Computed values

crystal, space group, case, theory, remark, result, expt.
titanium monosulfide (TiS), P-6m2, +2.4% (11-20) biaxial strain, PET-OMAD-S (machine-learned potential), -, energy relative to the unstrained structure 16.07 meV/atom; mean in-plane stress σ∥ (positive = tensile) 7.322 GPa, -
gamma-MnS, P63mc, at 0.5 GPa, BLYP, not the ground state, volume 23.5 Å3/atom, MnS (F-43m) at ambient pressure: volume 21.95 Å³/atom (diffraction)
Zr2Pt2Se5Te3, P3m1, -, HSE06+D3(BJ), -, calculated energy gap 0.00 eV, -
HfCuSi, P63/mmc, -, r2SCAN, -, ΔHf -0.58 eV per atom, -
Co2PtNi, Pmmm, -, HSE06, -, calculated energy gap 0.00 eV, -
Co2Ag2CuRu, C2/m, -, HSEsol, -, net magnetization 0.98 Bohr magnetons per atom, -
Zr3PtPdNiAl3, P-62c, -, r2SCAN, -, volume 17.1 Å3/atom, -
Cr2Fe5Ni, I4/mmm, -, MEAM (force field), -, lowest optical phonon frequency at Γ (imaginary shown as negative) 77.60 cm^-1, -
Fe2Co4AlZn, P4/nmm, -, r2SCAN, -, volume 11.3 Å3/atom, -
Cd3Zn2Se3Te2, Cm, uniaxially strained by -2.25% along [100], PET-OMat-S (machine-learned potential), -, energy relative to the unstrained structure 2.706 meV/atom; axial stress under uniaxial loading (tensile positive) -1.270 GPa, -
FeSi-type RhSn, -, -, PBEsol, -, volume 16.9 Å3/atom, volume 16.92 Å³/atom (diffraction)
Lu4ZrAg5, P4/mmm, at the lattice parameters of Sc4ZrAg5, HSE12s, -, calculated energy gap 0.00 eV, -
Mg5SeTe4, I-4, -, PBEsol, -, lowest optical phonon frequency at Γ (imaginary shown as negative) 58.22 cm^-1; average ε∞ 5.474; long-wavelength refractive index n∞ averaged over polarisation directions 2.340; optical anisotropy Δn (ne − no) -0.002, -
L12 SnNi3, -, -, HSE06, -, electronic density of states near the Fermi level (within about 0.2 eV) 0.359 states/eV per atom; average band velocity magnitude at EF 3.501 10⁵ m/s, -
Mg2In3, R-3m, -3% (11-20) biaxial strain, r2SCAN, -, electronic density of states near the Fermi level (within about 0.2 eV) 0.322 states/eV per atom; energy relative to the unstrained structure 9.443 meV/atom; mean in-plane stress σ∥ (positive = tensile) -1.841 GPa, -
CaCrIrGe2, I-4m2, -, PBEsol, -, volume 17.6 Å3/atom, -
delafossite silver aluminate, R-3m, uniaxially strained by -0.8% along [1-100], r2SCAN, -, calculated minimum vertical band gap 3.324 eV, -
BaPb3, R-3m, +1.6% (0001) biaxial strain, r2SCAN, -, electronic density of states near the Fermi level (within about 0.4 eV) 0.481 states/eV per atom; energy relative to the unstrained structure 2.896 meV/atom; mean in-plane stress σ∥ (positive = tensile) 0.927 GPa, -
La2CrCu3P4, P-4m2, -, HSE06, -, calculated energy gap 0.00 eV, -
HFeOSe, Pm, -, revTPSS, -, electronic density of states near the Fermi level (within about 0.2 eV) 0.336 states/eV per atom; highest spin moment of any atom 3.584 μ_B, -
LaBiIn2O6, Pmn21, +1% biaxial strain in the (010) plane, DD-PBE0, -, calculated minimum vertical band gap 4.173 eV; median ħω of optical transitions 7.955 eV, -
Pb3TaSn2O9, P-3m1, -, MACE-MPA-0 (machine-learned potential), without LO-TO splitting, highest-frequency Γ mode without LO–TO splitting 714 cm^-1, -
alpha-tellurium dioxide, -, uniaxially strained by +1% along [001], TM, -, energy relative to the unstrained structure 0.350 meV/atom; axial stress under uniaxial loading (tensile positive) 0.959 GPa, -
CoTi2O4, Fd-3m, -, r2SCAN, doubtful, ΔHf -2.66 eV per atom, -
Sr5Ag, P4/mmm, +2% (100) biaxial strain, HSE06, -, volume 49.3 Å3/atom, -
HfPdPb, F-43m, -, GLLB-SC, doubtful: the gap is so narrow that the bands may be inverted, electron effective mass 0.44 m_0, -
Fe8Co, I4/mmm, -, PBEsol, -, net magnetization 2.23 Bohr magnetons per atom, -
Cr2Ru5Rh5, P4mm, P4mm order with 62% unlike pairs, SevenNet-0 (machine-learned potential), -, lowest optical phonon frequency at Γ (imaginary shown as negative) -136.8 cm^-1, -
Ba3Fe2O5, Immm, -, PBEsol, -, volume 15.9 Å3/atom, -
FeIr3Ga2, P4/mmm, -, r2SCAN, -, electronic density of states near the Fermi level (within about 0.2 eV) 0.275 states/eV per atom; spin polarization around the Fermi energy -38.12 %; highest spin moment of any atom 3.345 μ_B, -
Nb2MoNi, P4/mmm, -, PBEsol, -, bulk elastic modulus 216 GPa, -
Sr3SiSe, Imma, -, r2SCAN, -, volume 37.1 Å3/atom, -